Ba2GaHP4O14 (P-1): theory against experiment

Volume
- calculated, DFT-r2SCAN: 12.64 Å³/atom
- calculated, r2SCAN+rVV10: 12.39 Å³/atom
- measured: 12.57 Å³/atom (295 K, diffraction)